Simulation summary

With r2SCAN+D3(BJ)-ATM, we obtain for zinc-blende ZnS (F-43m) (+4.5% shear strain between [110] and [001]) a softest optical mode frequency at q = 0 (negative if unstable) of 274.0 cm^-1, a mean high-frequency relative permittivity of 5.447 and a n_avg (long-wavelength limit, mean over directions) of 2.334. In experiments on unstrained ZnS (cubic, F-43m), the refractive index is 2.35 (at 633 nm, bulk, mean index). In experiments on unstrained ZnS (sphalerite, F-43m), the electronic permittivity is 5.2.
Calculations on RhCu2 (P-3m1, #164) with rSCAN yield a V/N of 12.5 Å³ per atom.
With HSE06, we obtain for Ca2FeO2F2 (I4/mmm) a bulk elastic modulus of 106 GPa.
With PET-OMat-S (machine-learned potential), we obtain for ScIr2AuB2 (Cmmm, #65) a G_VRH of 85.74 GPa, an E_Hill of 225.9 GPa, a ν_H of 0.318, a longitudinal sound speed in the polycrystalline material of 4.958 km/s, a v_t (polycrystal) of 2.564 km/s and an elastic Debye temperature θ_D of 356.7 K.
Calculations on V2Ir3Mg (P4/mmm) with PBEsol yield a bulk elastic modulus of 217 GPa.
With PBEsol, we obtain for Rb2CdZnBi2 (P-6m2, #187) a formation energy per atom of -0.25 eV/atom.
Calculations on AuCdAlTe3 (Cm, #8) with GAM yield a formation energy per atom of -0.11 eV/atom.
With mBEEF, we obtain for Y2BiO2 (I4/mmm, #139) (uniaxially strained by +1.5% along [100]) a V/N of 20.4 Å³ per atom.
With r2SCAN, we obtain for Mg2BiN (R-3m) (remark: without LO-TO splitting) a highest optical phonon frequency at Γ of 457 cm^-1.
Calculations on SnInBiSe (P3m1) with r2SCAN+D3(BJ) yield a V/N of 33.2 Å³ per atom.
With vdW-DF, we obtain for HfO2 (Pca21) (-2% uniaxial strain along [010]) a theoretical bandgap of 4.35 eV. In the lab, unstrained HfO2 (monoclinic, P21/c) shows a band gap of 5.8 eV.
Calculations on ordered Ge0.6Si0.4 (R-3m, #166) (biaxially strained by +1.5% in the (0001) plane) with optB88-vdW yield a theoretical smallest valence-to-conduction band gap at the same k-point of 0.379 eV.
Calculations on Cu7AgS4 (Cm) with rVV10 yield a formation energy per atom of -0.08 eV/atom.
With PBEsol+SOC, we obtain for AlZr2Ti (P4/mmm, #123) (lattice fixed to that of MgZr2Ti) a DOS near E_F (about ±0.2 eV) of 1.258 states/eV per atom and a Fermi-surface average of v_F of 2.417 10⁵ m/s.
Calculations on Rh3Al (P4/mbm) (on the lattice of Pd3Al) with PBEsol yield an avg. NN distance r_NN of 2.558 Å and a mean first-shell distance ⟨R⟩ for the Rh site of 2.767 Å.
With PBEsol, we obtain for Ta2GeB (P63/mmc, #194) a softest optical mode frequency at q = 0 (negative if unstable) of 79.44 cm^-1, a 300 K lattice-scattering resistivity in the basal plane of 31.83 uOhm cm, a ρ_ph(300 K) along c of 11.67 uOhm cm, a λ_ep of 0.383 and an electron mean free path at room temperature of 6.657 nm.
Calculations on Ba2OTe (P4/nmm, #129) (lattice fixed to that of Sr2OTe) with CAM-B3LYP yield a theoretical bandgap of 5.09 eV. Experimentally, Ba2OTe (P4/nmm) has an optical gap of 2.93 eV (for light polarised perpendicular to c, at an unstated temperature, by optical absorption, on a thin flake of a single crystal).
Calculations on Cu2ZnCl4 (P-42m, #111) with revTPSS yield an electron effective mass m* of 0.34 m₀.
With PBEsol, we obtain for ordered Si2.5Ge0.5P4 (R-3m, #166) a formation energy per atom of 0.00 eV/atom.
With SevenNet-l3i5 (machine-learned potential), we obtain for Hf3TiC2N2 (P-6m2, #187) a V/N of 11.8 Å³ per atom.
Calculations on Hg2Zn3SSe4 (R3m, #160) (biaxially strained by +3.6% in the (11-20) plane) with r2SCAN yield a softest optical mode frequency at q = 0 (negative if unstable) of 20.46 cm^-1.
With r2SCAN, we obtain for SrCuGa (P63/mmc, #194) a 300 K lattice-scattering resistivity in the basal plane of 19.17 uOhm cm, a ρ_ph(300 K) along c of 33.99 uOhm cm, a λ_ep of 0.563 and an electron mean free path at room temperature of 5.024 nm.
With PBEsol, we obtain for Cs3Au2Cl (Immm, #71) a theoretical bandgap of 2.46 eV.
Calculations on CsLi2As (R-3m, #166) with vdW-DF2 yield a bulk elastic modulus of 18 GPa.
Calculations on ZrHfS3Se (P3m1, #156) with r2SCAN+rVV10 yield a formation energy per atom of -1.80 eV/atom.
Calculations on Ca2CdTeO6 (R3) with r2SCAN yield a D_calc of 5.236 g/cc, an avg. NN distance r_NN of 2.039 Å, a cell length a of 5.672 Å, a lattice parameter c of 14.21 Å and a Ca-site bond length averaged over the 6 nearest neighbours of 2.400 Å.
Calculations on RbHgAlF6 (P312, #149) with HSE06 yield a theoretical bandgap of 5.27 eV.
With optPBE-vdW, we obtain for CoPt2Cu (P4/mmm, #123) a DOS near E_F (about ±0.2 eV) of 0.799 states/eV per atom, a Fermi-surface average of v_F of 4.036 10⁵ m/s, a spin polarization near the Fermi level of -45.80 % and a largest local magnetic moment (spin contribution) of 1.957 Bohr magnetons.
Calculations on PbSnSSe (R-3m, #166) (-3% biaxial (0001) strain at constant perpendicular cell length) with r2SCAN yield an avg. NN distance r_NN of 2.911 Å, a minimum first-shell coordination distance d_min of Sn of 2.864 Å and a maximum first-shell bond length around tin of 2.940 Å.
Calculations on NiAl2S4 (C2/m, #12) (lattice fixed to that of NiGa2S4) with HSE06 yield a net spin moment of 0.00 Bohr magnetons per atom.
Calculations on Ag2B2SeTe3 (C2, #5) (biaxially strained by +3% in the (001) plane) with r2SCAN yield a softest optical mode frequency at q = 0 (negative if unstable) of 29.36 cm^-1, a mean high-frequency relative permittivity of 9.854 and a n_avg (long-wavelength limit, mean over directions) of 3.139.
Calculations on GeSiCSn (Cc, #9) (external pressure of 10 GPa) with HSE06 yield a softest optical mode frequency at q = 0 (negative if unstable) of 97.83 cm^-1.